{"formula": "CsKSSe", "sg": "P3m1", "xc": "SevenNet-0 (machine-learned potential)", "bulk modulus [GPa]": 14}
{"formula": "glaserite-type K3NaMo2O8", "sg": "P-3m1", "case": "neutral F(i), 42-atom supercell", "xc": "DFT (PBEsol)", "theoretical gap between filled and empty levels [eV]": 0.805}
{"formula": "Nb2Co2GaSb", "sg": "I-42d", "case": "(110) surface, 8.2 Å film", "xc": "DFT (r2SCAN)", "surface energy [J/m2]": 2.28}
{"formula": "(100)-oriented PdAl3 surface", "sg": "Pnma", "case": "thickness t = 13.4 Å", "xc": "DFT (r2SCAN)", "mean distance to the nearest neighbour [Å]": 2.499, "distance between the film's outermost nuclei [Å]": 11.68, "shortest distance between two atoms [Å]": 2.427}
{"formula": "CaPt2Au4", "sg": "I4/mmm", "xc": "DFT (r2SCAN)", "density of states within about 0.4 eV of the Fermi level [states/eV per atom]": 0.395, "shear modulus (Hill average) [GPa]": 38.13, "Young's modulus (Hill average) [GPa]": 105.2, "elastic constant C11 [GPa]": 184.6, "elastic constant C12 [GPa]": 144.8, "elastic constant C13 [GPa]": 104.2}
{"formula": "Ni2Se3", "sg": "R-3c", "case": "(10-11) surface, 7.5 Å film", "xc": "DFT (r2SCAN)", "density of states within about 0.2 eV of the Fermi level [states/eV per atom]": 0.672}
{"formula": "FeCo3Ni8", "sg": "P-31m", "xc": "MS-PBEl", "density of states within about 0.4 eV of the Fermi level [states/eV per atom]": 0.923, "spin polarisation near the Fermi level [%]": -65.62, "largest spin moment on one atom [μB]": 2.982}
{"formula": "(11-20)-oriented BaPd2Ga surface", "sg": "R-3m", "case": "thickness t = 13.1 Å", "xc": "SevenNet-0 (machine-learned potential)", "surface energy [J/m2]": 0.67}
{"formula": "Mg2LaAs2", "sg": "P-3m1", "xc": "DFT-LDA", "remark": "doubtful: it includes the strain energy of another functional's geometry", "formation energy [eV/atom]": -0.96}
{"formula": "ZrCoNiSn", "sg": "F-43m", "xc": "DFT (PBEsol)", "formation energy [eV/atom]": -0.46}
{"formula": "L10 CoNi", "xc": "PET-OMat-S (machine-learned potential)", "energy of mixing from Ni and Co in the Fm-3m structure [meV/atom]": -4.133}
{"formula": "potassium germyl", "sg": "P21/m", "case": "Sb(Ge), 1 out of 6", "xc": "r2SCAN+rVV10", "net spin moment of the cell [μB]": 1, "largest spin moment on one atom [μB]": 0.203}
{"formula": "(0001)-oriented FeRh4Si2 surface", "sg": "R-3m", "case": "thickness t = 19.9 Å", "xc": "PET-OMat-S (machine-learned potential)", "surface energy [J/m2]": 1.70}
{"formula": "In4N2PAs", "sg": "Pmm2", "case": "Si(P), 1 out of 4", "xc": "DFT (r2SCAN)", "lattice constant a [Å]": 3.889, "lattice constant b [Å]": 7.701, "lattice constant c [Å]": 5.573, "mean distance from the doped site to its 4 nearest neighbours [Å]": 2.529, "change in volume per atom [%]": 0.515}
{"formula": "CdHgZn2S4", "sg": "Pm", "case": "Ga(Cd), 1 out of 4", "xc": "r2SCAN+rVV10", "remark": "doubtful: it includes the strain energy of another functional's geometry", "substitution energy [eV]": 0.82}
{"formula": "γ-Si3N4", "sg": "Fd-3m", "xc": "DFT (PBEsol)", "volume [Å³/atom]": 8.3, "experiment": "Si3N4 (P63/m): volume 10.39 Å³/atom (200 K, diffraction)"}
{"formula": "Sc2InN3", "sg": "P4/mmm", "case": "neutral v(In), 48-atom supercell", "xc": "EV93", "remark": "doubtful", "net spin moment of the cell [μB]": 0.110, "largest spin moment on one atom [μB]": 0.024}
{"formula": "Zn4STe3", "sg": "Cm", "xc": "SevenNet-l3i5 (machine-learned potential)", "volume [Å³/atom]": 27.3}
{"formula": "Hf5NbRu6", "sg": "Immm", "case": "neutral Hf vacancy (site 2 of 3), 24-atom cell, from the pure elements", "xc": "DFT (r2SCAN)", "formation energy [eV]": 3.44}
{"formula": "Ba5Au2O8", "sg": "I4/mmm", "case": "neutral v(O), 30-atom supercell", "xc": "hybrid DFT (HSE06)", "theoretical widest gap near the Fermi level [eV]": 2.524, "theoretical gap between filled and empty levels [eV]": 2.524}
{"formula": "Cd3ZnSSe3", "sg": "Pm", "case": "In(Cd) (site 1 of 3), 1 out of 12", "xc": "DFT-LDA", "theoretical widest gap near the Fermi level [eV]": 0.427, "theoretical gap between filled and empty levels [eV]": 0.000}
{"formula": "SrCu2O3", "sg": "Cmmm", "xc": "HSE12s", "density of states within about 0.4 eV of the Fermi level [states/eV per atom]": 0.252}
{"formula": "Cd4ZnSe5", "sg": "I-4", "xc": "DFT (r2SCAN)", "formation energy [eV/atom]": -0.77}
{"formula": "ZrWTi3C5", "sg": "R3m", "case": "neutral C vacancy (site 1 of 5), 40-atom cell", "xc": "TM", "density of states within about 0.4 eV of the Fermi level [states/eV per atom]": 0.278}